DFT results

* hexagonal SnO$_2$ [P6$_2$22]: PBE volume 23.2 Å³ per atom; vs measured: SnO2 (P42/mnm): volume 11.91 Å³/atom (diffraction)